DFT results

DFT (r2SCAN) predicts that V2AlSb3 (P-4m2) has a band centre from the Fermi level (filled shells, Sb 5p) of -3.78 eV.

r2SCAN+U predicts that Cr5O2(PO4)2 (P-1) has an elastic constant (C11) of 91.4 GPa, an elastic constant (C12) of 57.1 GPa, an elastic constant (C13) of 59.0 GPa, an elastic constant (C22) of 198 GPa, an elastic constant (C23) of 74.1 GPa and an elastic constant (C33) of 170 GPa.

DFT (r2SCAN) predicts that U6Co (I4/mcm) has an electrons per atom (filled shells, U 6d) of 2.6, a band centre from the Fermi level (filled shells, U 6d) of -2.29 eV, an electrons per atom (filled shells, U 5f) of 3.0, a band centre from the Fermi level (filled shells, U 5f) of -1.03 eV, an electrons per atom (filled shells, Co 3d) of 7.7 and a band centre from the Fermi level (filled shells, Co 3d) of -2.28 eV.

DFT (r2SCAN) gives B2 OsAl a formation energy of -0.4 eV/atom. Measurements on OsAl (Pm-3m) find a formation enthalpy of -77 kJ/mol (powder, direct synthesis calorimetry).

DFT (r2SCAN) gives Hf4NSe5 (C2/m) a unscreened plasma energy of free electrons of 2.32 eV, a least unscreened plasma energy over polarisations of 0.95 eV, a lowest plasmon of 20.21 eV, a sunlight absorbed by an opaque piece of 60 %, a daylight through a 10 nm film of 30 % and a width of hyperbolic range of 0.62 eV.

DFT (r2SCAN) predicts that MgPdF6 (P-31c) has an electron density of states mass of 11 m_e, an effective density of conduction states at 300 K of 8.7e+20 per cm³, a distance to the next conduction band of 0.00 eV, a hole mass of 4.9 m_e, a hole density of states mass of 13 m_e and an effective density of valence states at 300 K of 1.2e+21 per cm³.

DFT (r2SCAN) predicts that Sc6TiIn5 (Cmmm) has a field gradient Vzz (Ti) of -0.39 ×10²¹ V/m², a field gradient's asymmetry (Ti) of 0.77, a quadrupole coupling size (Ti) of 2.35 MHz and a highest NQR line (Ti) of 0.471 MHz.

DFT (r2SCAN) predicts that Sc2RhSi3 (Cm) has a colour CIELAB (L*) of 78, a colour CIELAB (a*) of 1, a colour CIELAB (b*) of 2 and a colour CIELAB (C*) of 3.

DFT (r2SCAN) predicts that Fr2KGa9 (I-4m2) has a distance to the next valence band of 0.47 eV.

DFT (r2SCAN) gives Sr2Ag4SnGe3 (P-4m2) an electrons per atom (filled shells, Ge 4s) of 1.7, a band centre from the Fermi level (filled shells, Ge 4s) of -8.32 eV, an electrons per atom (filled shells, Ge 4p) of 3.4 and a band centre from the Fermi level (filled shells, Ge 4p) of -2.43 eV.

r2SCAN+rVV10 shifted to the HSE06 gap predicts that C12H32Br2NiO4S6 (P-1) has a refractive index at long wavelengths of 1.76, an electronic permittivity of 3.10, a refractive index at 589 nm of 1.79, a birefringence at long wavelengths of 0.018, a birefringence at 589 nm of 0.017 and a Abbe number of 39.

DFT (r2SCAN) gives Li3CuB3O7 (P-1) an energy above hull of 30 meV/atom, a cohesive energy of 5.64 eV/atom and a density of 2.81 g/cm³.